First-principles data

Calculations on AlGaN2 (space group P4/mmm) with PBE0@PBE yield a calculated direct gap Eg,dir of 4.158 eV.
Calculations on Na2Te (space group Fm-3m) (+1.6% uniaxial strain along [110], other dimensions held) with SCAN yield a calculated direct gap Eg,dir of 2.576 eV.
Calculations on AlGaSb2 (space group P-4m2) with vdW-DF-cx yield a calculated direct gap Eg,dir of 0.470 eV.
Calculations on zinc-blende InP (space group F-43m) (-1.5% biaxial strain in the (001) plane) with GLLB-SC yield a calculated direct gap Eg,dir of 1.485 eV. Measurements on unstrained InP (F-43m) find a band gap of 1.35 eV (300 K).
With HSE06@PBE, we obtain for BGaP2 (space group R3m) a calculated direct gap Eg,dir of 2.100 eV.
With GW (G₀W₀@PBEsol), we obtain for Be2MgN2 (space group P-3m1) a calculated direct gap Eg,dir of 6.824 eV.
Calculations on zinc-blende SeZn (+2% biaxial strain in the (001) plane) with DFT-PBE yield a calculated direct gap Eg,dir of 0.982 eV. When unstrained SeZn (F-43m) is measured, the band gap is 2.7 eV (bulk).
Calculations on BeS2Zn (space group P-4m2) with HSE03 yield a calculated direct gap Eg,dir of 3.948 eV.
With DFT-PBEsol, we obtain for rock-salt CaO (space group Fm-3m) (+3.6% biaxial strain in the (001) plane) a calculated direct gap Eg,dir of 3.901 eV. In experiments on unstrained CaO (NaCl structure, Fm-3m), the smallest direct gap is 6.88 eV (2 K, at X).
Calculations on LiSe2Y (space group R-3m) with GW (G₀W₀@PBE) yield a calculated direct gap Eg,dir of 3.826 eV.
With GW (G₀W₀@PBE), we obtain for AuGeSc (space group F-43m) a calculated direct gap Eg,dir of 0.936 eV.
With PBE0, we obtain for AsPtY (space group F-43m) (remark: doubtful: the run may have ended in a false, metastable or unconverged electronic or spin state) a calculated direct gap Eg,dir of 0.518 eV.
Calculations on TlInS2-III (space group P63/mmc) with LDA (VWN) (remark: doubtful: the gap is so narrow that the bands may be crossed or inverted) yield a calculated direct gap Eg,dir of 1.056 eV. In the lab, TlInS2 (layered, C2/c) shows a smallest direct gap of 2.58 eV (10 K, absorption and reflection spectroscopy).
With DFT-r2SCAN, we obtain for wurtzite SiGe (space group P63mc) a calculated direct gap Eg,dir of 0.783 eV.
Calculations on zinc-blende ZnS (space group F-43m) (+1.6% biaxial strain in the (001) plane, other dimensions held) with GW (G₀W₀@PBE) yield a calculated direct gap Eg,dir of 3.192 eV. Experiment gives unstrained ZnS (sphalerite, F-43m) a band gap of 3.54 eV (298 K).
With GLLB-SC, we obtain for MgO2Zn (space group R3m) (+0.75% uniaxial strain along [11-20]) a calculated direct gap Eg,dir of 3.833 eV. Measurements on MgO2Zn (alloy, P63mc) find a band gap of 4.5 eV (film).
Calculations on ilmenite CdO3Ti (space group R-3) with DFT-PBEsol yield a calculated direct gap Eg,dir of 3.085 eV. When CdO3Ti (R-3) is measured, the band gap is 3.98 eV (film, 125.07 nm, UV-Vis transmission).
With DFT-HSE06, we obtain for As2CLi2 (space group I4/mmm) a calculated direct gap Eg,dir of 1.153 eV.
Calculations on half-Heusler TiNiGe (space group F-43m) with DFT-HSE06 yield a calculated direct gap Eg,dir of 1.842 eV.
With DFT-r2SCAN, we obtain for rock-salt MgS (+1% uniaxial strain along [001]) a calculated direct gap Eg,dir of 4.584 eV.
Calculations on Cd2SSe (space group P-4m2) (-2.4% biaxial strain in the (001) plane) with revTPSS yield a calculated direct gap Eg,dir of 0.863 eV.
With HSE06@PBE, we obtain for antifluorite Be2C a calculated direct gap Eg,dir of 5.092 eV.
With rSCAN, we obtain for GaGeHSr (space group P3m1) a calculated direct gap Eg,dir of 0.965 eV.
With PBE0, we obtain for InBN2 (space group P-4m2) a calculated direct gap Eg,dir of 2.755 eV.
Calculations on cubic CdS (space group F-43m) (+2.4% biaxial strain in the (001) plane) with PBEsol+D3 yield a calculated direct gap Eg,dir of 1.109 eV. Experimentally, unstrained CdS (sphalerite, F-43m) has a band gap of 2.4 eV.
Calculations on normal spinel Al2MgO4 (-3% uniaxial strain along [001], other dimensions held) with HSE06@PBE yield a calculated direct gap Eg,dir of 7.384 eV.
With GLLB-SC, we obtain for BeK4P2 (space group R-3m) a calculated direct gap Eg,dir of 3.671 eV.
With HSE06@PBE, we obtain for RbS3Cl (space group R3m) a calculated direct gap Eg,dir of 2.914 eV.
Calculations on pyrite-type RuSe2 with DFT-PBEsol yield a calculated direct gap Eg,dir of 0.547 eV.
Calculations on rock-salt FLi (at 3 GPa) with GW (G₀W₀@PBE) yield a calculated direct gap Eg,dir of 14.22 eV. As measured, FLi (Fm-3m) at ambient pressure has a band gap of 14.2 eV (single crystal, direct).
With HSE06@PBE, we obtain for CdZnS2 (space group R3m) a calculated direct gap Eg,dir of 2.366 eV.
Calculations on rock-salt BaSe (space group Fm-3m) (+1% biaxial strain in the (001) plane, other dimensions held) with HSE06@PBE yield a calculated direct gap Eg,dir of 2.974 eV. When unstrained BaSe (NaCl type, Fm-3m) is measured, the smallest direct gap is 3.66 eV (single crystal, 2 K, direct gap at X point).